Simulation summary

NiPtSr2O6 (space group R-3, No. 148) | SevenNet-l3i5 (machine-learned potential) | volume 12.8 Å³/atom
Be2GeSiAs4 (space group I-4, No. 82) | PET-OMAD-S (machine-learned potential) | volume 19.2 Å³/atom
W2ReSSe5 (space group Cm), -3% biaxial strain in the (001) plane | r2SCAN+D3(BJ) | volume 19.2 Å³/atom
AsH4Br (space group P4/nmm) | r2SCAN+D3(BJ) | volume 13.4 Å³/atom
IrO2 (space group P42/mnm) | PET-OMat-S (machine-learned potential) | volume 11.0 Å³/atom [lab value: volume 10.68 Å³/atom (diffraction)]
Sn2HfS4Se2 (space group P-3m1, No. 164) | r2SCAN+D3(BJ) | volume 23.8 Å³/atom
SnCd3Se3Te (space group Amm2, No. 38) | MACE-MPA-0 (machine-learned potential) | volume 26.0 Å³/atom
FeSCl7 (space group P1, No. 1) | PET-OMat-S+D3(BJ) (machine-learned potential) | volume 26.2 Å³/atom
NbS2 (space group P63mc, No. 186) | r2SCAN+D3(BJ) | volume 19.5 Å³/atom
ordered Ba0.5Sr0.5Cl2 (space group P4/mmm, No. 123) | DFT-PBEsol | volume 29.6 Å³/atom
Cu4ZrIn (space group F-43m, No. 216) | PET-OMAD-S (machine-learned potential) | volume 14.3 Å³/atom
LiICl2 (space group P63/mmc, No. 194) | hybrid DFT (HSE06) | volume 27.5 Å³/atom